- CsAuSb (C2/m): DFT-r2SCAN ρ$_{calc}$ 6.93 g/cm³, energy above the lowest-energy combination of other phases 23 meV/atom
- HfSeS (R3m), start: r²SCAN: GW (G₀W₀@r²SCAN) theoretical energy band gap 1.83 eV
- orthorhombic LaCu (#62): DFT-r2SCAN ρ$_{calc}$ 6.84 g/cm³, energy above the lowest-energy combination of other phases -17 meV/atom, cohesive energy 4.08 eV/atom, density of states at the Fermi energy 0.60 per eV per atom
- triclinic LiCo$_2$CrO$_4$ (#2): r²SCAN+U largest atomic magnetic moment 2.62 Bohr magnetons, J$_s$ 0.95 T, E(lowest non-FM order) − E(FM) -28 meV per magnetic atom
- tetragonal Cs$_2$CoPdF$_6$ (#123): r²SCAN+U fit to orders, Monte Carlo T_N (fit to magnetic configurations) 534 K
- KRh3Te3 (P31m): r²SCAN+rVV10 ρ$_{calc}$ 6.74 g/cm³, cohesive energy 4.05 eV/atom, density of states at the Fermi energy 0.444 per eV per atom
- BeTiN2 (I-42d): r²SCANh volume 9.8 Å^3/atom
- rhombohedral LiAlO$_2$ (#166): DFT-r2SCAN formation energy from the elements -2.93 eV/atom [experiment: LiAlO2 (P41212): formation enthalpy = -1190 kJ/mol (298 K, Kubaschewski's thermochemical tables)]
- monoclinic GdHfTa$_3$C$_5$ (#8): DFT-r2SCAN ρ$_{calc}$ 12.76 g/cm³, energy above the lowest-energy combination of other phases 28 meV/atom, cohesive energy 7.93 eV/atom, density of states at the Fermi energy 0.24 per eV per atom
- monoclinic MnF$_3$ (#15): PBE+U ρ$_{calc}$ 3.34 g/cm³ [experiment: density = 3.701 g/cm³ (monoclinic, VF3 type, powder, 291 K, X-ray diffraction)]
- orthorhombic CsWO$_2$N (#57): DFT-r2SCAN K$_0$ 22 GPa
- monoclinic Sr$_2$PtCrO$_6$ (#14): DFT-r2SCAN volume 11.8 Å^3/atom